DFT (PBEsol) predicts that BaZrO3 in I4/mcm (+3% biaxial strain in the (001) plane) has a volume of 15.2 Å3/atom. When unstrained BaZrO3 (Pm-3m) is measured, the volume is 14.73 Å³/atom (diffraction).
vdW-DF3-opt2 predicts that Rh5Ti in Cmmm, No. 65 (pressurized to 5 GPa) has a mean density of states in a window of roughly ±0.2 eV centred on EF of 1.068 states/eV per atom.
DFT (PBEsol) predicts that InIrFeZr in F-43m, No. 216 has a ΔHf of -0.37 eV atom⁻¹.
DFT (PBEsol) gives Ni2PtCoN in P4/mmm, No. 123 (remark: not the ground state) a speed of sound (shear waves, polycrystal) of 2.661 km s⁻¹ and a θD from the mean sound velocity of 406.2 K.
r2SCAN meta-GGA predicts that Al2GaBN4 in I-4, No. 82 (pressurized to 3 GPa) has a volume strain εV of -1.220 %.
PET-OMat-S (machine-learned potential) gives PdScP in P-62m, No. 189 a ΔHf of -1.21 eV atom⁻¹.
DFT (PBEsol) gives ordered CdS0.2Se0.8 in R3m, No. 160 a calculated Eg^dir of 0.504 eV.
optB86b-vdW predicts that Co2Pd3Pt3 in Fmmm has a mean density of states in a window of roughly ±0.4 eV centred on EF of 1.439 states/eV per atom, a spin polarization near the Fermi level of -50.45 % and a maximum local spin moment of 1.970 μ_B.
r2SCAN meta-GGA gives HfCdZnO4 in Amm2, No. 38 a highest phonon frequency at q = 0 for the cell used in the calculation of 728.2 cm^-1.
DFT (PBEsol) predicts that Hf8In in I4/mmm has an incompressibility of 109 GPa.
rMS-RPBEl gives ZnCuAuZr in F-43m, No. 216 a mean density of states in a window of roughly ±0.2 eV centred on EF of 0.352 states/eV per atom and a mean Fermi velocity ⟨vF⟩ of 5.599 10⁵ m/s.
DFT (PBEsol) predicts that NaAgTe in P63/mmc has a volume of 25.6 Å3/atom.
MACE-MPA-0 (machine-learned potential) gives SnPbMg2Te4 in Pmm2, No. 25 a volume of 30.6 Å3/atom.
SevenNet-0 (machine-learned potential) gives AuAgK6O2 in P-6m2, No. 187 an elastic stiffness c11 of 12.19 GPa, an elastic stiffness c12 of 4.05 GPa, an elastic stiffness c13 of 1.99 GPa, an elastic stiffness c33 of 34.23 GPa and an elastic stiffness c44 of -0.08 GPa.
DFT (PBEsol) predicts that CdHgZnS3 in Cm has a speed of sound (shear waves, polycrystal) of 1.926 km s⁻¹ and a θD from the mean sound velocity of 227.2 K.
AM05 predicts that GaAs (remark: without LO-TO splitting) has a highest Γ-point phonon frequency of 268 cm^-1. When it is measured, the highest zone-centre phonon is 268.2 cm⁻¹ (far-infrared ellipsometry).
r²SCAN+SOC predicts that Ni3Hf in Pm-3m, No. 221 has a calculated Eg of 0.00 eV.
r²SCAN+SOC gives Y3LuB4 in Cm (-1.6% biaxial strain in the (001) plane) a mean density of states in a window of roughly ±0.2 eV centred on EF of 0.580 states/eV per atom.
r2SCAN meta-GGA predicts that Ga4Cu2Fe in I4/mmm, No. 139 ((100) plane strained biaxially by -2%) has a volume of 13.5 Å3/atom.
HSE06 hybrid DFT gives Li4Rh2La in I4/mmm, No. 139 (remark: without LO-TO splitting) a highest Γ-point phonon frequency of 491 cm^-1.
DD-r²SCANH predicts that rocksalt MgSe in Fm-3m, No. 225 ([111] axis strained by -4.5%, remaining dimensions unchanged) has a calculated Eg of 3.13 eV. When unstrained MgSe (zinc blende, F-43m) is measured, the band gap is 4.05 eV (300 K).
r2SCAN meta-GGA predicts that IrCo3Sb4Te4 in R3, No. 146 has an electron band mass of 1.74 m_0.
BEEF-vdW gives TiVGe in Pmmn (remark: doubtful: it includes the strain energy of another functional's geometry) a ΔHf of -0.53 eV atom⁻¹.
optB88-vdW gives ordered Hg0.375Zn0.625S0.625Se0.375 in P3m1, No. 156 (remark: doubtful: it includes the strain energy of another functional's geometry) a ΔHf of -0.57 eV atom⁻¹.